Computed values

PdCa₂BaO₅ (Immm) by r²SCAN -> average volume per atom 13.9 Å^3/atom
Ir₂La₂Ge (C2/c) by r²SCAN -> electron occupation of the 4s subshell per germanium atom 1.4, Ge 4s-band center vs. EF (occupied states) -9.10 eV, electron occupation of the 4p subshell per germanium atom 2.8, Ge 4p-band center vs. EF (occupied states) -3.30 eV
Tl₂SeBr₆ (I4/m) by r2SCAN+rVV10 -> electron occupation of the 6s subshell per thallium atom 2.0, Tl 6s-band center vs. VBM (occupied states) -3.29 eV, electron occupation of the 6p subshell per thallium atom 0.8, electron occupation of the 4p subshell per selenium atom 3.2, electron occupation of the 4p subshell per bromine atom 5.2, Br 4p-band center vs. VBM (occupied states) -1.51 eV
NaMnBr3 (R-3) by r2SCAN+U+rVV10 shifted to the HSE06 gap -> refractive index at 589 nm (E ⊥ c) 1.88, refractive index at 589 nm for light polarized along c 1.87
SnGa₃Au₄Sr₂ (P4̄m2) by r²SCAN -> N(EF) 0.39 per eV per atom
Ba4CaTa3O12 (Im-3m) by r²SCAN -> modulus of rigidity 87.5 GPa, elastic modulus (E) 221 GPa, Poisson coefficient 0.26, mass per unit volume 7.64 g/cc, modulus of hydrostatic compression 155 GPa, universal anisotropy index (5G_V/GR + KV/KR − 6) 0.12
BaFe2O4 (P6322) by r2SCAN+U -> largest magnetic moment from the spin density integrated over an atomic sphere 3.63 Bohr magnetons, average spin splitting within 1 eV below the valence band maximum 0.007 eV, average spin splitting in the lowest 1 eV of unoccupied states 0.004 eV, energy of the most stable non-altermagnetic spin configuration with respect to the most stable altermagnetic one 60 meV per magnetic atom [expt.: BaFe2O4 (gamma, stuffed tridymite, orthorhombic Cmc2_1, Cmc21): ordered moment = 3.74 μB (for Fe, 300 K, neutron powder diffraction)]
SnTl₂Cl₂F₂ (I4/mmm) by r2SCAN+rVV10 -> electron occupation of the 6s subshell per thallium atom 1.9, Tl 6s-band center vs. VBM (occupied states) -5.03 eV, electron occupation of the 6p subshell per thallium atom 0.6, Tl 6p-band center vs. VBM (occupied states) -4.41 eV, electron occupation of the 5s subshell per tin atom 1.8, Sn 5s-band center vs. VBM (occupied states) -4.80 eV
Tl(IO3)3 (R-3) by r2SCAN+rVV10 -> ΔE_hull 0.0 meV per atom, cohesion energy 2.93 eV per atom, mass per unit volume 6.13 g/cc, DFT+SOC formation energy -0.416 eV per atom
InAu₂NiO₆ (C2/c) by r2SCAN+U shifted to the HSE06 gap -> theoretical blueshift of the absorption onset from the bandgap 0.02 eV, direct absorption edge (α = 10 μm⁻¹) 3.15 eV, α_dir(589 nm) 0.00 per μm, ideal solar cell efficiency for a 0.5 μm thick absorber with direct absorption only 17.2 %
AlPt₁₂Sc₃ (P4/mmm) by r²SCAN -> resistivity–mean free path product along the worst axis 19.5 ×10⁻¹⁶ Ω m²
Y4MgMn3O12 (P-1) by r2SCAN+U -> elastic stiffness C24 -1.9 GPa, elastic stiffness C25 1.1 GPa, elastic stiffness C26 1.7 GPa, elastic stiffness C34 -2.4 GPa, elastic stiffness C35 -9.4 GPa, elastic stiffness C36 -14.7 GPa